Q: What does DFT-LDA give for WMo$_3$Te$_5$Se$_3$ [Pm] (remark: doubtful: it includes the strain energy of another functional's geometry)?
A: The formation energy is -0.40 eV per atom.

Task: estimate the hybrid DFT (HSE06) result for a sheet of ScInSe3 [P3m1] (2 layers) (remark: doubtful: the k-mesh, or the interpolation on it, may be too coarse).
Answer: work function 3.74 eV

Q: What does PET-MAD-S 1.6 (machine-learned potential) give for AgCuIn$_4$(100) [I422] (13.5 Å film)?
A: The surface energy is 0.60 J/m².

Q: What does DFT (PBEsol) give for Pt$_3$NiAl$_6$ [P3m1]?
A: The density of states within about 0.4 eV of the Fermi level is 0.205 states/eV per atom.

Task: estimate the DFT (PBEsol) result for ordered Al$_{0.5}$Ga$_{0.5}$N(11$\bar{2}$0) [P3m1] (7.9 Å film).
Answer: electron affinity 3.60 eV

Task: estimate the LDA (VWN) result for AgLiCl$_2$(10$\bar{1}$0) [R$\bar{3}$m] (8.6 Å film) (remark: doubtful: it includes the strain energy of another functional's geometry).
Answer: surface energy 0.35 J/m²

Q: What does DFT (PBE) give for AuTl$_2$ [I4/mcm]?
A: The formation energy is -0.04 eV per atom.

Task: estimate the PBE+D3 result for In substituting for Si in beta-Si3N4 [P63/m] (1 in 12) (remark: doubtful: the moment doesn't fit the electron count, so bands are partly filled on this k-mesh).
Answer: net spin moment of the cell 0.667 μB and largest spin moment on one atom 0.163 μB

Q: What does DFT (PBE) give for HfVTi$_2$Si$_8$ [Cm]?
A: The density of states within about 0.4 eV of the Fermi level is 0.385 states/eV per atom.

Q: What does DFT (PBEsol) give for Cu substituting for Zn in ScZnAlO4 [R3m] (under -3% of biaxial strain in the (0001) plane (on the ordered crystal's own axes), 1 in 4)?
A: The substitution energy is 2.58 eV.

Task: estimate the DFT (PBE) result for Al$_2$O$_3$ [Pnnm].
Answer: calculated widest gap near the Fermi level 3.398 eV and calculated gap between filled and empty levels 3.398 eV
In experiments on Al2O3 (α (corundum), R-3c), the band gap is 9.0 eV (approximate value).

Q: What does AM05 give for karrooite (MgTi2O5) [Cmcm]?
A: The calculated band gap is 2.84 eV.
In experiments on MgTi2O5 (Cmcm), the band gap is 3.6 eV (298 K).

Task: estimate the HSE06@PBE result for a two-dimensional structure of As$_2$Se$_3$ [P2$_1$/c] (3 layers).
Answer: calculated band gap 1.67 eV
In the lab, bulk As2Se3 (P21/c) shows a band gap of 1.85 eV.

Q: What does LDA+U give for Li$_4$Ti$_2$SiGeO$_{10}$ [P$\bar{4}$m2] (remark: doubtful: it includes the strain energy of another functional's geometry)?
A: The energy of mixing from Li2TiGeO5 and Li2TiSiO5 in the P4/nmm structure is 2.848 meV/atom.

Task: estimate the MEAM (force field) result for Fe$_2$Ni(0001) [P$\bar{3}$m1] (12.1 Å film).
Answer: surface energy 2.29 J/m²

Task: estimate the vdW-DF-cx result for VMoC2 [R-3m].
Answer: density of states within about 0.2 eV of the Fermi level 0.544 states/eV per atom and mean Fermi velocity 5.268 10⁵ m/s

Q: What does DFT (PBE) give for the (11-20) surface of BaAu2 [P6/mmm] (4.8 Å film) (remark: doubtful)?
A: The density of states within about 0.2 eV of the Fermi level is 0.312 states/eV per atom.

Task: estimate the MACE-MPA-0 (machine-learned potential) result for Zn$_3$S$_2$Se(100) [Imm2] (3.9 Å film).
Answer: surface energy 0.29 J/m²

Q: What does DFT (r2SCAN) give for Ga$_4$AlP$_2$As$_3$ [Cm]?
A: The mean electron effective mass is 0.32 electron masses.

Q: What does HSE06@PBE give for a two-dimensional structure of BiSbI$_6$ [R3] (2 layers)?
A: The ionization potential is 6.54 eV.

Task: estimate the r2SCAN+D3(BJ) result for a neutral gallium-on-tellurium antisite (Ga_{Te}) in Ga4S2SeTe [P3m1] (32 atoms per supercell).
Answer: calculated gap between filled and empty levels 0.000 eV

Task: estimate the PET-MAD-S 1.6+D3(BJ) (machine-learned potential) result for TiAsCl [P3m1].
Answer: elastic constant C44 17.26 GPa

Q: What does DFT (PBE) give for a $\mathrm{C_{O}}$ center in rutile HfO$_2$ (1 in 16)?
A: The net spin moment of the cell is 2 μB and the largest spin moment on one atom is 0.713 μB.

Task: estimate the MACE-MPA-0 (machine-learned potential) result for a $\mathrm{O_{i}}^{0}$ center in PbSi$_5$C$_6$ [P3m1] (36-atom cell, from the pure elements).
Answer: formation energy -0.53 eV

Q: What does DFT (PBEsol) give for As2PN5 [Cm]?
A: The longitudinal speed of sound in a polycrystal is 6.570 km/s, the transverse speed of sound in a polycrystal is 4.042 km/s and the elastic Debye temperature is 604.6 K.

Q: What does DFT (PBE) give for NaTaO3 [R3c] (remark: doubtful: it includes the strain energy of another functional's geometry)?
A: The formation energy is -2.73 eV per atom.
Experimentally, NaTaO3 (orthorhombic perovskite, Pnma) has a formation enthalpy of -1378 kJ/mol (powder, 298 K, oxide melt solution calorimetry with thermochemical cycle).

Q: What does non-SCC DFTB (tight binding) give for α-quartz SiO2 [P3221]?
A: The volume is 12.3 Å³ per atom.
When it is measured, the volume is 12.54 Å³/atom (diffraction).

Task: estimate the DFT (r2SCAN) result for ZrSnHf$_2$Si$_4$O$_{16}$ [Immm].
Answer: bulk modulus 261 GPa

Q: What does PBE+D4 give for Sr$_2$AgAuBi$_2$(11$\bar{2}$0) [P$\bar{6}$m2] (4.9 Å film)?
A: The ionization potential is 3.82 eV.

Q: What does PBE+D3(BJ) give for a $\mathrm{V_{S}}^{0}$ center (site 2 of 4) in NbSSe [P3m1] (36-atom cell, from the pure elements)?
A: The formation energy is 3.06 eV.

Q: What does MACE-MPA-0 (machine-learned potential) give for the (0001) surface of Ce2O3 [P-3m1] (5.9 Å film)?
A: The surface energy is 0.69 J/m².

Q: What does DFT (PBEsol) give for a $\mathrm{V_{Ga}}^{0}$ center in BaCuGaP$_2$ [I$\bar{4}$m2] (25-atom cell, from the pure elements)?
A: The formation energy is 1.60 eV.